{"formula": "Nb2FeB2", "sg": "#127", "xc": "r2SCAN", "volume [Å^3/atom]": 11.4}
{"formula": "LaZn2Al2", "sg": "#139", "xc": "r2SCAN", "volume [Å^3/atom]": 19.8, "experimental value": "volume = 20.29 Å³/atom (diffraction)"}
{"formula": "quadruple perovskite Cs4Bi2MnCl12", "xc": "r2SCAN+rVV10", "volume [Å^3/atom]": 31.0}
{"formula": "TiReSi4", "sg": "P6222", "xc": "r2SCAN", "volume [Å^3/atom]": 13.2}
{"formula": "LiScO2 (lithium scandium oxide)", "sg": "#141", "xc": "HSE06", "volume [Å^3/atom]": 10.1}
{"formula": "Mn2FeVO6", "sg": "#146", "xc": "r2SCAN+U", "volume [Å^3/atom]": 10.5}
{"formula": "Na2EuSiO4", "sg": "I-42m", "xc": "r2SCAN", "volume [Å^3/atom]": 13.0}
{"formula": "K3LiSiO4", "sg": "C2", "xc": "r2SCAN", "volume [Å^3/atom]": 15.9, "experimental value": "K3LiSiO4 (P21/c): volume = 15.41 Å³/atom (diffraction)"}